formula	space group	case	functional	remark	result	experimental value
cubic Ba2IrN6	Fm-3m, no. 225	at the lattice parameters of Ba2IrO6	HSE06	-	near-Fermi-level density of states (DOS, window half-width ≈ 0.2 eV) 1.066 states/eV per atom	-
Sr2MgHg3	Cm	-	PBEsol	-	near-Fermi-level density of states (DOS, window half-width ≈ 0.2 eV) 0.683 states/eV per atom	-
monoclinic diindium pentatelluride (In2Te5)	C2/m, no. 12	-	BLYP	-	near-Fermi-level density of states (DOS, window half-width ≈ 0.2 eV) 0.407 states/eV per atom	-
tetragonal neodymium cuprate (Nd2CuO4)	I4/mmm, no. 139	at the lattice parameters of Dy2CuO4	N12	-	near-Fermi-level density of states (DOS, window half-width ≈ 0.2 eV) 1.251 states/eV per atom; degree of spin polarisation around EF 93.82 %; largest local spin magnetic moment μ_spin 2.800 μ_B	unstrained Nd2CuO4 (I4/mmm): ordered moment 1.3 μB (for Nd, 0.4 K, neutron diffraction)
hexagonal lutetium polonide (LuPo)	P6_3/mmc, no. 194	-	PBEsol	-	near-Fermi-level density of states (DOS, window half-width ≈ 0.2 eV) 0.705 states/eV per atom; G_Hill 26.89 GPa; Hill-averaged Young's modulus 69.79 GPa; second-order elastic constant C11 86.59 GPa; second-order elastic constant C12 39.61 GPa; second-order elastic constant C13 42.76 GPa	-
tetragonal MnOsSe2	P-4m2, no. 115	-	rev-vdW-DF2	-	near-Fermi-level density of states (DOS, window half-width ≈ 0.2 eV) 0.613 states/eV per atom; mean carrier speed at the Fermi energy 3.111 10⁵ m/s; degree of spin polarisation around EF -12.60 %; largest local spin magnetic moment μ_spin 2.406 μ_B; MAE per atom (> 0 for easy axis) -0.813 meV atom⁻¹; uniaxial magnetocrystalline anisotropy constant Ku (positive for easy axis) -6.550 MJ/m³	-
orthorhombic ordered ScSn0.75Ge0.25	Pmm2, no. 25	-	r²SCAN	-	near-Fermi-level density of states (DOS, window half-width ≈ 0.2 eV) 0.538 states/eV per atom	-
tetragonal Fe5Pt3	I-4m2, no. 119	-	r²SCAN	-	near-Fermi-level density of states (DOS, window half-width ≈ 0.2 eV) 0.721 states/eV per atom; degree of spin polarisation around EF -68.69 %; largest local spin magnetic moment μ_spin 3.160 μ_B	-
Au3In4Sn	P4mm	-	PBEsol	doubtful	near-Fermi-level density of states (DOS, window half-width ≈ 0.2 eV) 0.384 states/eV per atom	-
AuIn2Bi	R3m	on the lattice of AgIn2Bi	r²SCAN	-	near-Fermi-level density of states (DOS, window half-width ≈ 0.2 eV) 0.378 states/eV per atom; mean carrier speed at the Fermi energy 9.664 10⁵ m/s	-
monoclinic VPtS4	P2/m, no. 10	-	rev-vdW-DF2	-	near-Fermi-level density of states (DOS, window half-width ≈ 0.2 eV) 0.423 states/eV per atom; degree of spin polarisation around EF 78.29 %; largest local spin magnetic moment μ_spin 1.100 μ_B	-
rhombohedral Fe3Sn2	R-3m, no. 166	6 GPa	mBEEF	-	near-Fermi-level density of states (DOS, window half-width ≈ 0.2 eV) 0.419 states/eV per atom; degree of spin polarisation around EF 0.83 %; largest local spin magnetic moment μ_spin 2.316 μ_B	Fe3Sn2 (R-3m) at ambient pressure: ordered moment 2.1 μB (single crystal, for Fe, 5 K, saturation magnetization per Fe)